At the GW (G0W0 from HSE06) level, GaAl3N2P2 (Pm) (+1.5% uniaxial strain along [001]) shows a calculated smallest direct gap of 2.131 eV.

At the HSE06 level, trigonal Cu2Al3 (P-3m1) (ε_[11-20] = +1%, uniaxial) shows a density of states within about 0.2 eV of the Fermi level of 0.212 states/eV per atom, an energy relative to the unstrained cell of 0.722 meV/atom and a uniaxial stress, positive in tension of 1.255 GPa.

When NbPd3 (I4/mmm) is measured, the volume is 15.01 Å³/atom (diffraction). At the PET-MAD-S 1.6 (machine-learned potential) level, D022 NbPd3 (I4/mmm) shows a volume of 15 Å³ per atom.

At the r²SCAN level, orthorhombic Ti3Ir2NiGa2Al (Amm2) shows a density of 9.527 g/cm³, a mean distance to the nearest neighbour of 2.541 Å, a lattice constant a of 3.006 Å, a lattice constant b of 12.35 Å, a lattice constant c of 7.075 Å and a mean distance from the Ni site to its 11 nearest neighbours of 2.617 Å.

Experiment gives unstrained ZnAl2O4 (Fd-3m) a volume of 9.44 Å³/atom (diffraction). At the mBEEF level, gahnite (ZnAl2O4) (ε_[111] = -1.5%, uniaxial) shows a volume of 9 Å³ per atom.

At the GGA-PBEsol level, hexagonal AgCu2 (P6_3/mmc) shows a bulk modulus of 145 GPa.

At the HSE06 level, Mg2HfTiO6 (R3) (-0.75% uniaxial strain along [0001]) shows a calculated smallest direct gap of 5.516 eV.

According to DD-PBE0, orthorhombic ordered Mg0.5Hg0.5Te (Pmn2_1) has a calculated smallest direct gap of 1.262 eV.

According to PET-MAD-S 1.6 (machine-learned potential), orthorhombic Ga2BP3 (Imm2) has a formation energy of -0.4 eV per atom.

According to r²SCAN, orthorhombic CaZn4Se4Te (Imm2) has a lowest optical phonon at the zone centre (negative if imaginary) of 27.52 cm⁻¹, a mean electronic relative permittivity of 6.106 and a long-wavelength refractive index (mean over directions) of 2.471.

According to PBEsol+DMFT, Mo (-0.8% (111) biaxial strain) has a largest lasting moment of a d shell in the paramagnet of 0.008 μB, a largest instantaneous moment of a d shell of 1.747 μB and a mass enhancement of the quasiparticles of 1.100.

At the GGA-PBEsol level, monoclinic ZnCdSn3O8 (Cm) (uniaxially strained by +1.5% along [010], zero transverse strain) (remark: doubtful) shows a mean electronic relative permittivity of 4.519 and a long-wavelength refractive index (mean over directions) of 2.126.

At the PET-MAD-S 1.6 (machine-learned potential) level, Sn7Ge3Si2 (P3m1) shows a formation energy of 0.1 eV per atom.

According to PET-OMat-S (machine-learned potential), rhombohedral ZnAlSbTe (R3m) (ε_[1-100] = +1%, uniaxial) has an energy relative to the unstrained cell of 0.654 meV/atom and a uniaxial stress, positive in tension of 0.678 GPa.

At the LDA level, RuSi2 (Fm-3m) shows a density of states within about 0.2 eV of the Fermi level of 0.751 states/eV per atom and a mean Fermi velocity of 5.524 10⁵ m/s.

According to rVV10, monoclinic Sn3S4Se2 (C2/m) (ε_[010] = -3%, uniaxial) has a lowest optical phonon at the zone centre (negative if imaginary) of 43.89 cm⁻¹.

At the mBJ level, cubic Ba2GaNbO6 (Fm-3m) shows a calculated smallest direct gap of 4.049 eV.

According to r²SCAN, rhombohedral TlS3Cl (R3m) has a volume of 30 Å³ per atom.

At the LAK level, cubic LiAt (F-43m) shows a volume of 37 Å³ per atom.

According to r²SCAN, trigonal ordered CdSe0.625Te0.375 (P3m1) has a calculated smallest direct gap of 0.557 eV.

When CaS (Fm-3m) is measured, the band gap is 4.4 eV. At the DD-PBE0 level, hexagonal CaS (P6_3/mmc) shows a calculated band gap of 4.0 eV.

According to rVV10, triclinic InS3 (P1) has a volume of 26 Å³ per atom.

At the r²SCAN level, orthorhombic Mg2Ru3In (Cmmm) shows a density of states within about 0.2 eV of the Fermi level of 1.326 states/eV per atom.

According to GGA-PBEsol, cubic WO3 (+2.4% (111) biaxial strain) has a lowest optical phonon at the zone centre (negative if imaginary) of -298.7 cm⁻¹.

At the GGA-PBEsol level, Pb3SSeTe (P3m1) (remark: doubtful) shows a mean electronic relative permittivity of 8.524 and a long-wavelength refractive index (mean over directions) of 2.920.

According to SevenNet-0+D3(BJ) (machine-learned potential), ZrTeHI (R3m) has a formation energy of -1.0 eV per atom.

At the HSE06 level, stannite-type Cu2HgSiTe4 shows a calculated band gap of 0.9 eV.

According to GGA-PBEsol, monoclinic RbIBr (C2/m) has a formation energy of -1.3 eV per atom.

According to r²SCAN, cubic Mg4Au4AlGa3 (P-43m) has a density of states within about 0.4 eV of the Fermi level of 0.365 states/eV per atom, a highest zone-centre vibration of the computed cell of 283.4 cm⁻¹ and an energy of mixing from MgAuGa and MgAuAl in the F-43m structure of -1.622 meV/atom.

At the BLYP level, ScAlN2 (Pmmn) (-1.5% uniaxial strain along [100]) shows an energy relative to the unstrained cell of 3.252 meV/atom and a uniaxial stress, positive in tension of -6.686 GPa.

According to HSE12, orthorhombic HfCoCuAl (Pmm2) (cell parameters taken from TiCoCuAl) has a density of states within about 0.2 eV of the Fermi level of 0.400 states/eV per atom and a mean Fermi velocity of 5.742 10⁵ m/s.

According to GGA-PBEsol, trigonal Ir2CuAl6 (P-3m1) has a formation energy of -0.5 eV per atom.